First-principles data

| Compound | Space group | Case | expt. | Theory | Remark | Average volume per atom [A^3/atom] |
|---|---|---|---|---|---|---|
| Zr2TiMoSi8 | P2, monoclinic | -1% [100] uniaxial strain | - | PET-OMat-S (machine-learned potential) | - | 15.1 |
| In2GaAlSb4 | Pmm2 | +2% biaxial strain in the (001) plane | - | SevenNet-l3i5 (machine-learned potential) | - | 33.7 |
| rock-salt TiC | Fm-3m | - | volume 10.13 Å³/atom (diffraction) | GGA-PBE | - | 10.2 |
| MnPS3 | C2/m | - | - | optB88-vdW | - | 20.5 |
| ScNiO3 | P4mm, tetragonal | under an applied pressure of 3 GPa | - | SevenNet-l3i5 (machine-learned potential) | - | 10.6 |
| CaCdAsI | Pmm2 | - | - | MACE-MPA-0 (machine-learned potential) | - | 38.4 |
| fluorite-type PtAl2 | Fm-3m | - | volume 17.20 Å³/atom (diffraction) | rSCAN | - | 17.2 |
| BAlNSb | Pmm2 | - | - | GGA-PBEsol | - | 14.5 |
| Y3Si6N11 | P4bm, tetragonal | - | - | GGA-PBEsol | - | 11.8 |
| HgSiNSb | P3m1 | - | - | GGA-PBE | - | 22.3 |
| AlB3N4 | Imm2, orthorhombic | under an applied pressure of 3 GPa | - | r²SCAN+D3(BJ) | - | 9.6 |
| Lu2InGaSe6 | P-6m2, hexagonal | under an applied pressure of 3 GPa | - | GGA-PBEsol | - | 25.2 |
| GeSiO4 | Cmmm | +2.4% uniaxial strain along [100] | - | GGA-PBEsol | - | 8.8 |
| NiCoZnSi | F-43m, cubic | under an applied pressure of 6 GPa | - | GGA-PBE | - | 11.3 |
| PbMg2SeTe2 | Imm2, orthorhombic | +1% [010] uniaxial strain | - | SevenNet-l3i5 (machine-learned potential) | - | 36.6 |
| AgCu2Sn | Pm | - | - | GGA-PBE | - | 16.3 |
| TiNbO4 | I-4m2, tetragonal | biaxially strained by +0.8% in the (001) plane | - | GGA-PBE | - | 12.6 |
| zincblende GaAs | - | +3% [110] uniaxial strain | unstrained GaAs (F-43m): volume 22.59 Å³/atom (diffraction) | GGA-PBE | - | 24.1 |
| GeBi2Te4 | R-3m, rhombohedral | biaxially strained by -2% in the (0001) plane | unstrained GeBi2Te4 (R-3m): volume 29.61 Å³/atom (diffraction) | GFN1-xTB (tight binding) | - | 27.9 |
| Li4AgCuBi2 | R3m, rhombohedral | - | - | GGA-PBE | - | 18.8 |
| TiHfS2Se2 | P3m1, trigonal | - | - | PET-OMat-S+D3(BJ) (machine-learned potential) | - | 21.3 |
| LaTaO4 | I-4m2 | - | LaTaO4 (Cmc21): volume 13.61 Å³/atom (diffraction) | GGA-PBEsol | - | 16.0 |
| beta-LiPb | Pm-3m, cubic | - | volume 21.84 Å³/atom (diffraction) | GGA-PBE | - | 22.6 |
| Na2TlAlCl6 | P4/mmm, tetragonal | - | - | PET-MAD-S 1.6 (machine-learned potential) | - | 30.1 |
| Sn2ZnS2Se | Cm, monoclinic | - | - | LDA | - | 22.6 |
| Ba2ScNbO6 | P4/mmm | - | - | GGA-PBEsol | - | 13.8 |
| MgSnO2 | R3m, rhombohedral | - | - | PET-OMat-S (machine-learned potential) | - | 15.8 |
| CsGaOSe | Pmm2, orthorhombic | under an applied pressure of 1 GPa | - | GGA-PBE | - | 26.0 |
| GaScO3 | R-3c, rhombohedral | - | - | WC | - | 11.5 |
| FeSi-type AlPt | - | - | - | EAM (force field) | - | 15.3 |
| CoZnO2 | P3m1, trigonal | - | - | GGA-PBE | not the ground state | 12.1 |
| K2S2O4ClF | Pm, monoclinic | -2% [100] uniaxial strain | - | LDA | doubtful: it relaxed to a cell whose proportions differ from the given one's by over 8% | 16.6 |